With r²SCAN, we obtain for VMnSi2 [F-43m] (remark: doubtful) a crystallographic density Dx of 5.378 g/cm³, a mean distance to the closest neighbouring atom of 2.533 angstrom, an a of 5.850 angstrom and a mean Si-site bond distance (CN = 8) of 2.533 angstrom.

With r²SCAN, we obtain for Ta3Ru intermetallic [#225] a crystallographic density Dx of 16.09 g/cm³, a mean distance to the closest neighbouring atom of 2.784 angstrom, an a of 6.430 angstrom and a minimum distance from Ru to any other atom of 2.784 angstrom.

With r²SCAN, we obtain for Ni3AuSn2 intermetallic [#164] a crystallographic density Dx of 11.42 g/cm³, a mean distance to the closest neighbouring atom of 2.596 angstrom, an a of 4.335 angstrom, a lattice constant c of 5.452 angstrom and a mean first-shell distance at the Ni site of 2.772 angstrom.

Calculations on ScRbC2S2O4 [#2] with r²SCAN yield a crystallographic density Dx of 2.562 g/cm³, a mean distance to the closest neighbouring atom of 1.618 angstrom, an a of 5.014 angstrom, a lattice parameter b of 5.423 angstrom, a lattice constant c of 7.858 angstrom and a mean nearest-neighbor distance dNN(O) of 1.268 angstrom.

Calculations on lanthanum yttrium oxide (La3YO8) [#8] with HSE yield a crystallographic density Dx of 5.954 g/cm³, a mean distance to the closest neighbouring atom of 2.018 angstrom, an a of 7.340 angstrom, a lattice parameter b of 8.570 angstrom, a lattice constant c of 5.913 angstrom and a ∠(a, c) of the conventional cell of 108.2 deg.

Calculations on Zr4HfS3Se7 [#156] with r²SCAN+D3(BJ) yield a crystallographic density Dx of 5.364 g/cm³, a mean distance to the closest neighbouring atom of 2.634 angstrom, an a of 3.744 angstrom, a lattice constant c of 30.41 angstrom and a mean Zr-site bond distance (CN = 6) of 2.642 angstrom.

With r²SCAN+D3(BJ), we obtain for Zn4Br7Cl [Fmm2] a crystallographic density Dx of 4.260 g/cm³, a mean distance to the closest neighbouring atom of 2.385 angstrom, an a of 7.620 angstrom, a lattice parameter b of 7.668 angstrom, a lattice constant c of 22.85 angstrom and a mean separation ⟨d⟩ between chlorine and its 2 closest neighbors of 2.292 angstrom.

With GGA-PBEsol, we obtain for tin oxide (Sn6O) [#162] a crystallographic density Dx of 7.344 g/cm³, a mean distance to the closest neighbouring atom of 2.460 angstrom, an a of 5.984 angstrom, a lattice constant c of 5.311 angstrom and a mean first-shell distance at the Sn site of 2.460 angstrom.

With r²SCAN, we obtain for Ga4PAs3 [Pm] a crystallographic density Dx of 5.026 g/cm³, a mean distance to the closest neighbouring atom of 2.407 angstrom, an a of 6.520 angstrom, a lattice parameter b of 3.956 angstrom, a lattice constant c of 6.848 angstrom and a ∠(a, c) of the conventional cell of 90.01 deg.

Calculations on strontium platinum oxide (Sr2PtO4) [#65] with r²SCAN yield a crystallographic density Dx of 6.128 g/cm³, a mean distance to the closest neighbouring atom of 2.193 angstrom, an a of 7.358 angstrom, a lattice parameter b of 9.628 angstrom, a lattice constant c of 3.323 angstrom and a mean separation ⟨d⟩ between strontium and its 6 closest neighbors of 2.493 angstrom.

Calculations on IrRbKCsH6 [#216] with r²SCAN yield a crystallographic density Dx of 4.525 g/cm³, a mean distance to the closest neighbouring atom of 2.070 angstrom, an a of 8.746 angstrom, a mean separation ⟨d⟩ between cesium and its 12 closest neighbors of 3.134 angstrom and a mean separation ⟨d⟩ between potassium and its 12 closest neighbors of 3.134 angstrom.

With r²SCAN, we obtain for Lu4CNO2 [#139] a crystallographic density Dx of 11.80 g/cm³, a mean distance to the closest neighbouring atom of 2.360 angstrom, an a of 4.752 angstrom, a lattice constant c of 9.443 angstrom and a mean Lu-site bond distance (CN = 6) of 2.371 angstrom.

Calculations on HfAuAl intermetallic [#189] with r²SCAN yield a crystallographic density Dx of 12.34 g/cm³, a mean distance to the closest neighbouring atom of 2.677 angstrom, an a of 6.765 angstrom, a lattice constant c of 4.100 angstrom and a minimum distance from Au to any other atom of 2.586 angstrom.

With HSE, we obtain for magnesium mercury zinc telluride (MgHg2ZnTe4) [#115] a crystallographic density Dx of 6.247 g/cm³, a mean distance to the closest neighbouring atom of 2.763 angstrom, an a of 4.550 angstrom, a lattice constant c of 12.86 angstrom and a mean Mg-site bond distance (CN = 4) of 2.788 angstrom.

Calculations on W2CSe2 [#166] with r²SCAN+D3(BJ) yield a crystallographic density Dx of 10.59 g/cm³, a mean distance to the closest neighbouring atom of 2.344 angstrom, an a of 3.343 angstrom, a lattice constant c of 26.14 angstrom and a mean W-site bond distance (CN = 3) of 2.172 angstrom.

With r²SCAN, we obtain for ScAgPb intermetallic [#216] a crystallographic density Dx of 8.365 g/cm³, a mean distance to the closest neighbouring atom of 2.853 angstrom, an a of 6.588 angstrom and a mean Ag-site bond distance (CN = 8) of 2.853 angstrom.

With r²SCAN, we obtain for potassium cadmium antimonide (KCd4Sb3) [#123] a crystallographic density Dx of 5.685 g/cm³, a mean distance to the closest neighbouring atom of 3.030 angstrom, an a of 4.701 angstrom, a lattice constant c of 11.29 angstrom and a mean Cd-site bond distance (CN = 9) of 3.211 angstrom.

Calculations on Mg2NiPd [Fm-3m] with r²SCAN yield a crystallographic density Dx of 6.011 g/cm³, a mean distance to the closest neighbouring atom of 2.676 angstrom, an a of 6.181 angstrom and a mean Pd-site bond distance (CN = 8) of 2.676 angstrom.

Calculations on Al2S2Te [#109] with r²SCAN yield a crystallographic density Dx of 3.178 g/cm³, an a of 7.104 angstrom and a mean Al-site bond distance (CN = 4) of 2.366 angstrom.

With GGA-PBEsol, we obtain for AuGa2 intermetallic [#72] (remark: doubtful) a crystallographic density Dx of 10.60 g/cm³.

With r²SCAN, we obtain for CrVO4-type InPO4 [Cmcm] a crystallographic density Dx of 4.774 g/cm³, a mean distance to the closest neighbouring atom of 1.624 angstrom, an a of 5.334 angstrom, a lattice parameter b of 8.025 angstrom, a lattice constant c of 6.818 angstrom and a mean P-site bond distance (CN = 4) of 1.538 angstrom. Experiment gives it a density of 4.9 g/cm³ (orthorhombic, 298 K) and a = 5.321, b = 8.01, c = 6.795 Å (powder, X-ray diffraction, on the paper's own axes).

Calculations on Sc4PAsBiSb [P2/m] with r²SCAN yield a crystallographic density Dx of 5.633 g/cm³, a mean distance to the closest neighbouring atom of 2.766 angstrom, an a of 6.868 angstrom, a lattice parameter b of 3.962 angstrom, a lattice constant c of 7.059 angstrom and a ∠(a, c) of the conventional cell of 108.9 deg.

With r²SCAN, we obtain for strontium cadmium sulfide (SrCd3S4) [#123] a crystallographic density Dx of 5.170 g/cm³, a mean distance to the closest neighbouring atom of 2.682 angstrom, an a of 4.015 angstrom, a lattice constant c of 11.02 angstrom and a mean Cd-site bond distance (CN = 6) of 2.794 angstrom.

Calculations on TiSiO4 [I-4] with HSE yield a crystallographic density Dx of 1.907 g/cm³, a mean distance to the closest neighbouring atom of 1.646 angstrom, an a of 5.565 angstrom, a lattice constant c of 7.870 angstrom and a mean Ti-site bond distance (CN = 4) of 1.791 angstrom.

Calculations on TiAgAl5 intermetallic [#123] with r²SCAN yield a crystallographic density Dx of 4.078 g/cm³, a mean distance to the closest neighbouring atom of 2.693 angstrom, an a of 3.966 angstrom, a lattice constant c of 7.525 angstrom and a mean Ag-site bond distance (CN = 8) of 2.649 angstrom.

With r²SCAN, we obtain for Ir2NiAgAl4 intermetallic [#65] a crystallographic density Dx of 10.03 g/cm³, a mean distance to the closest neighbouring atom of 2.574 angstrom, an a of 6.051 angstrom, a lattice parameter b of 12.34 angstrom, a lattice constant c of 2.923 angstrom and a mean Ag-site bond distance (CN = 8) of 2.713 angstrom.

With r²SCAN, we obtain for Pt7Cu intermetallic [#225] a crystallographic density Dx of 19.95 g/cm³, a mean distance to the closest neighbouring atom of 2.760 angstrom, an a of 7.807 angstrom and a mean Cu-site bond distance (CN = 12) of 2.760 angstrom. In the lab, it shows a density of 19.958 g/cm³ (kitagohaite, Ca7Ge type, calculated from X-ray cell) and a = 7.789 Å (kitagohaite, Ca7Ge type, powder XRD).

Calculations on MoHfSi4C6 [#25] with r²SCAN yield a crystallographic density Dx of 5.470 g/cm³, a mean distance to the closest neighbouring atom of 1.931 angstrom, an a of 3.158 angstrom, a lattice parameter b of 3.178 angstrom, a lattice constant c of 13.88 angstrom and a mean Hf-site bond distance (CN = 4) of 2.143 angstrom.

With HSE, we obtain for Sc2In3AlN6 [Cmmm] a crystallographic density Dx of 6.574 g/cm³, a mean distance to the closest neighbouring atom of 2.176 angstrom, an a of 4.520 angstrom, a lattice parameter b of 13.50 angstrom, a lattice constant c of 4.517 angstrom and a mean In-site bond distance (CN = 6) of 2.291 angstrom.

Calculations on Hg2SiGeSe2 [#7] with GGA-PBEsol yield a crystallographic density Dx of 7.885 g/cm³, a mean distance to the closest neighbouring atom of 2.626 angstrom, an a of 6.533 angstrom, a lattice parameter b of 7.093 angstrom, a lattice constant c of 6.508 angstrom and a ∠(a, c) of the conventional cell of 112.9 deg.

With r²SCAN, we obtain for barium zinc germanide (Ba2ZnGe) [#225] a crystallographic density Dx of 5.168 g/cm³, a mean distance to the closest neighbouring atom of 3.505 angstrom, an a of 8.095 angstrom and a mean Ge-site bond distance (CN = 8) of 3.505 angstrom.

With r²SCAN, we obtain for Ti4Pt4Sn3Si [Amm2] a crystallographic density Dx of 9.869 g/cm³, a mean distance to the closest neighbouring atom of 2.592 angstrom, an a of 4.310 angstrom, a lattice parameter b of 8.656 angstrom, a lattice constant c of 12.23 angstrom and a mean Sn-site bond distance (CN = 4) of 2.680 angstrom.